formula; space group; case; method; result; measured
Li2TlSbO4; I-42m, No. 121; in the Li2TlAsO4 lattice; r2SCAN meta-GGA; "nearest-neighbor distance averaged over all atoms 2.014 Å; average distance from the Sb site to its 4 nearest neighbors 1.882 Å"; -
V2MoIr; Fm-3m, No. 225; -; PET-OMat-S (machine-learned potential); incompressibility 240 GPa; -
KCdSb; P4/nmm; -; PET-OMAD-S (machine-learned potential); "elastic stiffness c44 10.28 GPa; Poisson's ratio from the Hill-averaged bulk and shear moduli 0.264; longitudinal acoustic velocity (polycrystalline average) 2.858 km s⁻¹; shear sound speed (polycrystalline) 1.619 km s⁻¹; θ_D from the mean sound velocity 170.7 K"; longitudinal speed of sound = 2.688 km/s (tetragonal, ceramic, 300 K, ultrasonic echometer), transverse speed of sound = 1.565 km/s (tetragonal, ceramic, 300 K, ultrasonic echometer)
wurtzite mercury sulfide; P63mc, No. 186; -; r2SCAN meta-GGA; enthalpy of formation -0.23 eV per atom; HgS (α (cinnabar), P3121): formation enthalpy = -58.2 kJ/mol (298 K)